Computed values

Experimentally, ScFe2 (P63/mmc) has a net moment of 0.773 μB/atom (at 4 K, from magnetisation isotherms, on a powder). Within r2SCAN, C14 ScFe2 (P63/mmc) is found to have a largest atomic moment of 2.49 μB, a magnetisation of 0.91 T, a size of the spin polarisation at Fermi level of 50 % and a lead of parallel spins over the best other order of 102 meV per magnetic atom.
Within r2SCAN+rVV10, Cs2ThI4Cl2 (I4/mmm) is found to have a density of 4.62 g/cm³, an energy above competing phases of 11 meV/atom and a cohesive energy of 3.76 eV/atom.
Li2SrO2 (P-3m1) was studied in r2SCAN, where its net magnetic moment equals 0.00 μB per atom.
Within PBE with spin-orbit coupling, by independent particles and with the shift to HSE06's gap, at long wavelengths, Tl2PdCl4 (P4/mmm) (gap: HSE06, wavelength: 1550, thickness: 500) is found to have a long-wave refractive index by independent particles with spin-orbit coupling of 2.06 and a long-wave birefringence by independent particles with spin-orbit coupling of 0.135.
LuBrF2 (P-3m1) was studied in PBE0, where its formation energy equals -3.41 eV per atom.
Experiment gives MnF2 (phase not stated) a band gap of 9.9 eV (polymorph uncertain). Within G0W0@HSE06, MnF2 (P-3m1) (start: HSE06) is found to have a band gap by G0W0 from HSE06 of 6.95 eV, a least direct gap within one spin by G0W0 from HSE06 of 7.01 eV, a splitting of the conduction edge between the spins by G0W0 from HSE06 of 0.61 eV and a splitting of the valence edge between the spins by G0W0 from HSE06 of 3.14 eV.
Si4As2Te3 (P-3) was studied in r2SCAN+rVV10, where its calculated band gap equals 1.52 eV.
Within r2SCAN, Lu2Ni3Si (P6_3/mmc) is found to have a volume of 14.6 Å³ per atom.
Li4MgS3 (P-43m) was studied in r2SCAN+rVV10, where its net magnetic moment equals 0.00 μB per atom.
Within PBE, Gd2CuMnO6 (P2_1/c) is found to have a density of 7.67 g/cm³, an energy above competing phases of 39 meV/atom, a cohesive energy of 5.72 eV/atom and a states at Fermi level of 0.10 per eV per atom.
Within r2SCAN, Li2Ba (P6/mmm) is found to have a volume of 39.1 Å³ per atom.
Within PBE, ScCoC2H (Amm2) is found to have a formation energy of -0.27 eV per atom.
Within r2SCAN, MnCo (R-3m) (remark: the magnetic order is undecided) is found to have a net magnetic moment of 0.00 μB per atom.
α-Y2Si2O7 (P-1) was studied in HSE06, where its calculated least direct gap equals 6.68 eV.
When LiCoPO4 (Pnma) is measured, the ordered moment is 3.54 μB (for Co, at a low temperature, by neutron diffraction, on a single crystal). When LiCoPO4 (olivine, orthorhombic, Pnma) is measured, the saturation moment per atom is 0.5143 μB (along b, pulsed-field magnetization). LiCoPO4 (Cmcm) was studied in r2SCANh, where its largest atomic moment equals 2.61 μB, its magnetisation equals 0.00 T and its lead of parallel spins over the best other order equals -5 meV per magnetic atom.
AgBe2InTe4 (I-42m) was studied in r2SCAN+rVV10, where its formation energy equals -0.34 eV per atom.
Within r2SCAN, NiMn(CN)2 (R-3m) is found to have a density of 3.84 g/cm³, an energy above competing phases of 358 meV/atom, a cohesive energy of 5.30 eV/atom and a states at Fermi level of 0.28 per eV per atom.
Within r2SCAN, LuAuS2 (P2_1/c) is found to have a shear modulus of 16 GPa and a Young's modulus of 45 GPa.
LiCuZr2S4 (P2/m) was studied in PBEsol, where its formation energy equals -1.37 eV per atom.
Within r2SCAN+rVV10, RbAuSe2 (P2/m) is found to have a volume of 29.3 Å³ per atom.
Ca3SbCl3 (Pm-3m) was studied in DD-RSH-CAM with spin-orbit coupling, where its calculated excess of the least direct gap over the band gap by DD-RSH-CAM equals 0.00 eV.
PdBrF (P2_1) was studied in HSE06, where its calculated band gap equals 1.99 eV.
Experiment gives RbAu (CsCl type, Pm-3m) a density of 6.78 g/cm³. Within PBE, RbAu (P6_3/mmc) is found to have a density of 4.19 g/cm³, an energy above competing phases of 60 meV/atom and a cohesive energy of 2.12 eV/atom.
Within PBE, Li2Ga2PbSn (P6_3mc) is found to have a calculated band gap of 0.00 eV.